DFT results

Formula & Symmetry & System & Method & Remark & Result & experiment \\
\hline
Pd4SiGe3 & Pmm2 & - & LDA & - & density of states within about 0.2 eV of the Fermi energy 0.737 states/eV per atom & - \\
4H-silver & - & under uniaxial strain of -1% in the [11$\bar{2}$0] direction & HSE06 & - & density of states within about 0.2 eV of the Fermi energy 0.239 states/eV per atom; ⟨v$_{F}$⟩ 15.81 10⁵ m/s & - \\
Sr2Pt4Si3 & I-4m2 & - & LAK & - & density of states within about 0.2 eV of the Fermi energy 0.592 states/eV per atom & - \\
Li$_{4}$Ag$_{3}$ & I4/mmm & using the Mg$_{4}$Ag$_{3}$ cell parameters & r2SCAN & - & density of states within about 0.2 eV of the Fermi energy 0.313 states/eV per atom & - \\
Pt$_{4}$B & R$\bar{3}$m & - & SCAN+rVV10 & - & density of states within about 0.2 eV of the Fermi energy 0.608 states/eV per atom & - \\
europium polonide & Fm$\bar{3}$m & - & WC & - & density of states within about 0.2 eV of the Fermi energy 1.563 states/eV per atom; ⟨v$_{F}$⟩ 0.672 10⁵ m/s; near-E$_{F}$ spin polarization 96.45 %; largest local magnetic moment (spin contribution) 6.817 Bohr magnetons & - \\
PtPdNi2SiGe3 & Pm & -1.6% uniaxial strain along [001] & r2SCAN & - & density of states within about 0.2 eV of the Fermi energy 0.298 states/eV per atom; E$_{strain}$ 1.748 meV atom⁻¹; axial stress under uniaxial loading (tensile positive) -2.436 GPa & - \\
MgCdHg$_{2}$Te$_{4}$ & P4mm & - & r2SCAN & - & density of states within about 0.2 eV of the Fermi energy 0.469 states/eV per atom & - \\
RuCoAg$_{2}$Al$_{6}$ & P3m1 & - & PBEsol & - & density of states within about 0.2 eV of the Fermi energy 0.339 states/eV per atom; G$_{VRH}$ 68.12 GPa; aggregate Young's modulus Y (VRH) 173.5 GPa; c$_{11}$ 215.4 GPa; c$_{12}$ 88.42 GPa; c$_{13}$ 73.05 GPa & - \\
dimolybdenum boride & I4/mcm & using the Mn$_{2}$B cell parameters & vdW-DF-cx & - & density of states within about 0.2 eV of the Fermi energy 0.473 states/eV per atom & - \\
SrAuAl$_{2}$Ge & I4mm & - & r2SCAN & - & density of states within about 0.2 eV of the Fermi energy 0.238 states/eV per atom & - \\
W$_{3}$Ga & Pm$\bar{3}$n & - & LDA & - & density of states within about 0.2 eV of the Fermi energy 0.391 states/eV per atom & - \\
Na$_{2}$Zn$_{2}$GeSn & P$\bar{6}$m2 & using the Sr$_{2}$Zn$_{2}$GeSn cell parameters & LDA+U & - & density of states within about 0.2 eV of the Fermi energy 0.534 states/eV per atom & - \\
WRu$_{4}$Ag$_{3}$ & I4/mmm & - & r2SCAN+rVV10 & - & density of states within about 0.2 eV of the Fermi energy 1.172 states/eV per atom & - \\
Cr3B4 & Immm & at 12 GPa & rSCAN & - & density of states within about 0.2 eV of the Fermi energy 0.574 states/eV per atom & - \\
Heusler ZrCo$_{2}$Al & - & using the ZrCo$_{2}$Ga cell parameters & LDA & - & density of states within about 0.2 eV of the Fermi energy 0.959 states/eV per atom; ⟨v$_{F}$⟩ 2.392 10⁵ m/s; largest local magnetic moment (spin contribution) 0.000 Bohr magnetons; near-E$_{F}$ spin polarization 13.00 % & - \\
Ge$_{3}$Sn$_{2}$C$_{3}$ & P$\bar{6}$m2 & - & MVS & - & density of states within about 0.2 eV of the Fermi energy 0.274 states/eV per atom & - \\
Y$_{4}$HfRh$_{5}$ & P4/mmm & under uniaxial strain of +1.5% in the [001] direction & LDA & - & density of states within about 0.2 eV of the Fermi energy 0.485 states/eV per atom & - \\
AgCu2In5 & Cm & - & LDA & doubtful: the k-mesh, or the interpolation on it, may be too coarse & density of states within about 0.2 eV of the Fermi energy 0.339 states/eV per atom & - \\
TaSn$_{2}$S$_{6}$ & C2/m & - & HSE06+D3(BJ) & - & density of states within about 0.2 eV of the Fermi energy 0.138 states/eV per atom & - \\
AlB2-type CrB2 & P6/mmm & +1% biaxial strain in the (0001) plane & HSE06 & - & density of states within about 0.2 eV of the Fermi energy 0.175 states/eV per atom; near-E$_{F}$ spin polarization 7.13 %; largest local magnetic moment (spin contribution) 2.484 Bohr magnetons & unstrained CrB2 (hexagonal C32 (AlB2-type), P6/mmm): ordered moment 0.5 μB (single crystal, for Cr, neutron scattering) \\
hexagonal nickel nitride & - & +1% strain along the [1$\bar{1}$00] axis, no transverse cell relaxation & r2SCAN+rVV10 & - & density of states within about 0.2 eV of the Fermi energy 0.577 states/eV per atom & - \\
Ni$_{4}$IrCu$_{2}$ & C2/m & - & LDA & - & density of states within about 0.2 eV of the Fermi energy 1.439 states/eV per atom & - \\
CdPtSn & F$\bar{4}$3m & using the MgPtSn cell parameters & PBEsol & - & density of states within about 0.2 eV of the Fermi energy 0.382 states/eV per atom; ⟨v$_{F}$⟩ 10.96 10⁵ m/s; G$_{VRH}$ 26.61 GPa; aggregate Young's modulus Y (VRH) 74.71 GPa; c$_{11}$ 162.1 GPa; c$_{12}$ 113.0 GPa & - \\